formula  symmetry  case  method  remark  result  experiment
TaNbCTe  Imm2  -  PBE  -  Fermi velocity averaged over the Fermi surface 3.603 10⁵ m/s; modulus of rigidity (Hill average) 89.46 GPa; Young's modulus (Voigt–Reuss–Hill average) 223.8 GPa; Poisson's ratio from the Hill-averaged bulk and shear moduli 0.251; polycrystalline longitudinal sound velocity 5.097 km s⁻¹; S-wave velocity of the polycrystalline material 2.941 km s⁻¹  -
(11-20) wurtzite zinc(II) sulfide surface  -  7.7 Å thick  PBE  -  CBM depth below vacuum 3.58 eV  ZnS (cubic, F-43m): electron affinity 3.9 eV (298 K)
(0 1 0) Al1 N4 P1 Sc2 Y2 surface  Imm2, orthorhombic  9.1 Å thick  SCAN  -  electron work function 2.45 eV  -
selenium trioxide  C2/m, monoclinic  -  PBE+D3(BJ)  -  V/N 12.1 Å3/atom  SeO3 (P-421c): volume 15.32 Å³/atom (diffraction)
As3 La1 Sb2  P-6m2, hexagonal  -  PBE  -  electronic DOS in a window of about ±0.4 eV centered on the Fermi energy 0.393 states/eV per atom  -
AuAg3  R-3m  (11-20) surface, 5.7 Å film  PBEsol  doubtful  electronic DOS in a window of about ±0.2 eV centered on the Fermi energy 0.298 states/eV per atom  -
Co2 Ni1 Pt1 Si4  Pm, monoclinic  Al-on-Si substitution (site 1 of 4), x_Al = 6.25%  MS2  -  electronic DOS in a window of about ±0.4 eV centered on the Fermi energy 0.224 states/eV per atom  -
ordered PbZr0.5Ti0.5O3  Pmm2, orthorhombic  N-on-O substitution (next to 2 Zr), x_N = 16.7%  PBEsol+U  -  net spin magnetic moment per cell 0.978 Bohr magnetons; largest single-site spin moment (m_max) 0.553 Bohr magnetons  -
Bi1 P1 Pd2 Sr1  I4mm, tetragonal  -  LDA  -  electronic DOS in a window of about ±0.2 eV centered on the Fermi energy 0.449 states/eV per atom  -
As2 Ga6 P3 Sb1  C2, monoclinic  -  PET-OMAD-S (machine-learned potential)  -  polycrystalline longitudinal sound velocity 4.973 km s⁻¹; S-wave velocity of the polycrystalline material 2.848 km s⁻¹; Debye temperature derived from elastic moduli 335.1 K  -
Ag  -  (001) film, about 8 Å thick, with Co for the outermost Ag  WC  -  calculated band-gap energy 0.00 eV  -
(0 1 0) Mo4 Ta1 surface  Fmmm, orthorhombic  4.5 Å thick  SevenNet-l3i5 (machine-learned potential)  -  γ_surf 2.05 J m-2  -
Bi1 Sb1 Se2 Te1  R3m, rhombohedral  2D form, 1 monolayer  HSE06@PBE  -  ionisation energy 5.86 eV  -
ordered SrTi0.5Zr0.5O3  P4/mcc, tetragonal  -  MACE-MPA-0 (machine-learned potential)  -  V/N 13.3 Å3/atom  -
ordered K0.5Na0.5TaO3  P4/mmm, tetragonal  Cl-on-O substitution (4-fold site), 1 out of 24  PBEsol  -  calculated maximum bandgap in the neighbourhood of the Fermi energy 2.305 eV; calculated E_gap (HOMO-LUMO) 0.000 eV  -
ordered In0.25Ga0.75Se  P21/m, monoclinic  -  r2SCAN+D3(BJ)  -  V/N 25.8 Å3/atom  -